First-principles data

Within DFT-r2SCAN, LiNaZnS2 in C2/c, No. 15 is found to have a mean distance from the Li site to its 6 nearest neighbours of 2.641 Å. Within rev-vdW-DF2, Hf2SnSSe5 in P3m1, No. 156 (+0.8% uniaxial deformation along [11-20]) is found to have a volume of 25.5 Å³/atom. Within GW (G₀W₀@r²SCAN), LaTeF in R-3m, No. 166 is found to have a theoretical smallest direct gap of 2.427 eV. Within GFN1-xTB (tight binding), Si5C in P-6m2, No. 187 is found to have a lowest optical phonon at the zone centre (negative if imaginary) of 58.34 cm⁻¹. Within DFT-PBEsol, BaCaPtAl in R3m, No. 160 (remark: without LO-TO splitting) is found to have a top optical phonon of 303 cm-1. Within DFT-PBEsol, ZrTa3Al2C2 in P3m1 is found to have an energy of formation of -0.62 eV/atom. Ag2H6N2IBr in Pm, No. 6 was studied in DFT-PBEsol, where its static permittivity equals 7.1. Within DFT-PBEsol, ordered InSe0.5S0.5 in P2/m, No. 10 (remark: doubtful: it relaxed to a cell whose proportions differ from the given one's by over 8%) is found to have a theoretical band gap of 0.45 eV. Zr4CdGa in I422 (-1% uniaxial strain along [110]) was studied in rev-vdW-DF2, where its density of states within about 0.2 eV of the Fermi level equals 1.192 states/eV per atom. BaAu5Zn in I-4m2 was studied in DFT-HSE06, where its theoretical band gap equals 0.00 eV. Al4HfTiO10 in Amm2, No. 38 was studied in DFT (LDA), where its mean electron mass equals 3.78 m_e. Within DFT-PBEsol, La2Pt4ZnAg3 in C222, No. 21 is found to have a volume of 19.8 Å³/atom. V2TaSi2 in P4/mbm was studied in MACE-MPA-0 (machine-learned potential), where its energy of formation equals -0.55 eV/atom. Within DFT-HSE06, K2ZrF6 in P-31m, No. 162 is found to have a theoretical band gap of 9.23 eV. Within DFT-PBEsol, SnSiO3 in R-3, No. 148 is found to have a volume of 13.5 Å³/atom. Within DFT-PBEsol, Zr2Ag2GaAl in P-6m2 is found to have a lowest optical phonon at the zone centre (negative if imaginary) of 47.78 cm⁻¹. PdGa2 in I4/mcm, No. 140 was studied in PET-MAD-S 1.6 (machine-learned potential), where its energy of formation equals -0.40 eV/atom. GaAlS2Se in Cm, No. 8 (-0.5% biaxial strain parallel to (100)) was studied in r²SCAN+D3(BJ)-ATM, where its theoretical smallest direct gap equals 2.558 eV. Within PET-OMat-S (machine-learned potential), Cd5ZnS4Te2 in P3m1, No. 156 is found to have a bulk modulus of 46 GPa. GdSnN in P4/nmm, No. 129 was studied in DFT-PBEsol, where its density equals 7.570 g/cm³, its mean distance to the nearest neighbour equals 2.535 Å, its lattice constant a equals 4.050 Å, its lattice constant c equals 7.756 Å and its mean distance from the N site to its 4 nearest neighbours equals 2.239 Å. AgTe2S in Cm, No. 8 was studied in DFT-r2SCAN, where its electrons' mean free path at 300 K equals 1.732 nm. Within SCAN, Zr2S2SeTe in P3m1, No. 156 is found to have a density of states within about 0.2 eV of the Fermi level of 0.204 states/eV per atom. Within TPSS, MnAl in Pm-3m (+2% biaxial strain in the (111) plane, other dimensions held) is found to have a net moment of 1.60 μB/atom. γ-SrRh2As2 (+1.2% uniaxial deformation along [001]) was studied in DFT-r2SCAN, where its lattice constant a equals 4.024 Å, its lattice constant c equals 12.36 Å, its density equals 7.353 g/cm³, its mean distance to the nearest neighbour equals 2.621 Å, its shortest distance from As to its first shell of neighbours equals 2.448 Å and its longest distance from As to its first shell of neighbours equals 2.448 Å. As measured, unstrained SrRh2As2 (I4/mmm) has a = 4.112, c = 11.431 Å (single crystal, single-crystal X-ray diffraction). Within DFT-PBEsol, Ag2SbAlTe4 in I-4, No. 82 is found to have a hole mass (harmonic mean over directions) of 0.410 m_e. Within mBEEF, Ag2SbTe in P-6m2, No. 187 is found to have an energy of formation of 0.01 eV/atom. Within r²SCAN+D3(BJ)-ATM, Cu2InGaS4 in I-4, No. 82 (+5.4% [001]/[110] shear strain) is found to have an energy relative to the unstrained cell of 8.115 meV/atom and a shear stress of 2.445 GPa. RbK4CuO2S in P4/mmm, No. 123 was studied in DFT-HSE06, where its theoretical smallest direct gap equals 2.692 eV. Zn3IrAu2 in P4/mmm, No. 123 was studied in DFT-HSE06, where its elastic constant C33 equals 176.0 GPa, its elastic constant C44 equals 60.19 GPa, its Poisson's ratio (Hill average) equals 0.330, its longitudinal speed of sound in a polycrystal equals 3.879 km/s, its transverse speed of sound in a polycrystal equals 1.954 km/s and its elastic Debye temperature equals 263.7 K. Within DFT-PBEsol, SrNiMn2 in R3m, No. 160 (remark: not the ground state; without LO-TO splitting) is found to have a top optical phonon of 277 cm-1. ordered PbSe0.5S0.5 in P4mm, No. 99 was studied in DFT (LDA), where its volume equals 26.2 Å³/atom. Bi2OS2 in P4/nmm (-3% biaxial strain in the (110) plane) was studied in PBEsol+D3, where its theoretical smallest direct gap equals 0.627 eV. In experiments on Bi2OS2 (P4/nmm), the optical gap is 0.99 eV (from a Tauc plot that assumes a direct transition, at an unstated temperature, by diffuse reflectance, on a powder).